compound	space group	system	observed	method	remark	E_form [eV atom⁻¹]
ScInGaAlO6	R3	1 + 1 superlattice	-	SevenNet-0 (machine-learned potential)	-	-2.47
rhombohedral TlGaSeTe	No. 160	-	-	TPSS	doubtful: it includes the strain energy of another functional's geometry	-0.20
monoclinic PtNiSiGe	No. 6	1:1 superlattice	-	PET-OMat-S (machine-learned potential)	-	-0.44
SnSiCS	-	sheet	-	PBEsol	doubtful: it includes the strain energy of another functional's geometry	0.30
tetragonal Ru2ZnGe	No. 123	-	-	BLYP	-	0.02
hexagonal ScAu3	No. 194	-	-	r²SCAN	-	-0.64
monoclinic ordered PbCdSeTe0.5S0.5	No. 6	1:1 superlattice	-	PET-OMAD-S (machine-learned potential)	-	-0.45
Pt2SeSTe2	P3m1	1 + 1 superlattice	-	rSCAN	doubtful: it includes the strain energy of another functional's geometry	-0.37
orthorhombic ordered K0.5Na0.5LiTe	No. 51	1:1 superlattice	-	MACE-MPA-0+D3(BJ) (machine-learned potential)	-	-1.06
tetragonal MgLaScO4	No. 107	1:1 superlattice	-	MACE-MPA-0 (machine-learned potential)	-	-3.11
orthorhombic PtPdSi2	No. 26	-	-	optB86b-vdW	doubtful: it includes the strain energy of another functional's geometry	-0.59
orthorhombic PtNiGe2	No. 31	-	-	LDA	-	-0.43
PdPtGeSi	Pm	1 + 1 superlattice	-	r²SCAN	-	-0.53
Mg2Si	Fm-3m	-	formation enthalpy = -67 kJ/mol	PBE	doubtful: it includes the strain energy of another functional's geometry	-0.16
trigonal ordered In0.5Al0.5N	No. 156	-	-	r²SCAN	doubtful: it includes the strain energy of another functional's geometry	-0.73
orthorhombic K2AgAs	No. 63	-	-	r²SCAN	-	-0.50
Pb2Sn2Se2TeS	P4/mmm	1 + 1 superlattice	-	PBEsol	-	-0.42
trigonal ordered In0.5Ga0.5P0.5Sb0.5	No. 156	-	-	LAK	doubtful: it includes the strain energy of another functional's geometry	-0.18
antiperovskite Mn3GaC	No. 221	-	-	r²SCAN	doubtful: it includes the strain energy of another functional's geometry	-0.02
BiSbSTe2	-	2D form	-	LDA	doubtful: it includes the strain energy of another functional's geometry	-0.14
CoCuAs2P2	P1	4 + 4 superlattice	-	PBE	-	-0.12
BaSrZr2O6	P4/mmm	-	-	r²SCAN	doubtful: it includes the strain energy of another functional's geometry	-3.61
A15 Nb3Sn	-	-	NbSn0.3333 (alloy, Pm-3n): formation enthalpy = -21.59 kJ/mol (298 K, Knudsen effusion mass spectrometry at high temperature)	PBEsol	-	-0.23
monoclinic ordered ZrGe0.5Si0.5O4	No. 6	-	-	PBEsol	-	-2.75
Bi2Te3	-	2D form	-	r²SCAN+rVV10	-	-0.21
rhombohedral ordered Na0.5Li0.5Cl0.5I0.5	No. 160	-	-	PBE	-	-1.54
cristobalite-like GeSe2	No. 122	-	GeSe2 (phase not stated): formation enthalpy = -93.2 kJ/mol (298.15 K)	PW91	doubtful: it includes the strain energy of another functional's geometry	-0.25
ZrCl	-	2D form	-	PBE+D2	doubtful: it includes the strain energy of another functional's geometry	-1.31
orthorhombic Ru2SiP	No. 26	-	-	SevenNet-l3i5 (machine-learned potential)	-	-0.60
tetragonal Sc2InGaAl2N6	No. 99	2:2 superlattice	-	PBEsol	-	-1.04
orthorhombic ScVGe2	No. 31	-	-	LDA	doubtful: it includes the strain energy of another functional's geometry	-0.51
orthorhombic Ba3SrBiSb	No. 44	1:1 superlattice	-	optB88-vdW	-	-0.90